{"formula": "SbI3Br2Cl6", "sg": "P-1", "xc": "optB86b-vdW", "volume per atom [Å³/atom]": 32.6}
{"formula": "AgBiTe2 (silver bismuth telluride)", "sg": "Fd-3m", "case": "spin polarization neglected", "xc": "r2SCAN", "volume per atom [Å³/atom]": 29.6, "experimental value": "AgBiTe2 (P-3m1): volume = 29.89 Å³/atom (diffraction)"}
{"formula": "BaSr(CO3)2", "sg": "Pmn21", "xc": "r2SCAN", "volume per atom [Å³/atom]": 14.1}
{"formula": "Rb2CuP3S9", "sg": "P1", "xc": "r2SCAN", "volume per atom [Å³/atom]": 28.3}
{"formula": "Ta2WC", "sg": "P-3m1", "xc": "PBE", "volume per atom [Å³/atom]": 14.7}
{"formula": "AgNO3 (silver nitrate)", "sg": "Ama2", "xc": "r2SCAN", "volume per atom [Å³/atom]": 13.2, "experimental value": "AgNO3 (Pbca): volume = 12.97 Å³/atom (diffraction)"}
{"formula": "KAg3HfS4", "sg": "P-43m", "xc": "r2SCAN", "volume per atom [Å³/atom]": 27.3}
{"formula": "V2Cr2Si3B2", "sg": "Cmmm", "xc": "PBE", "volume per atom [Å³/atom]": 10.8}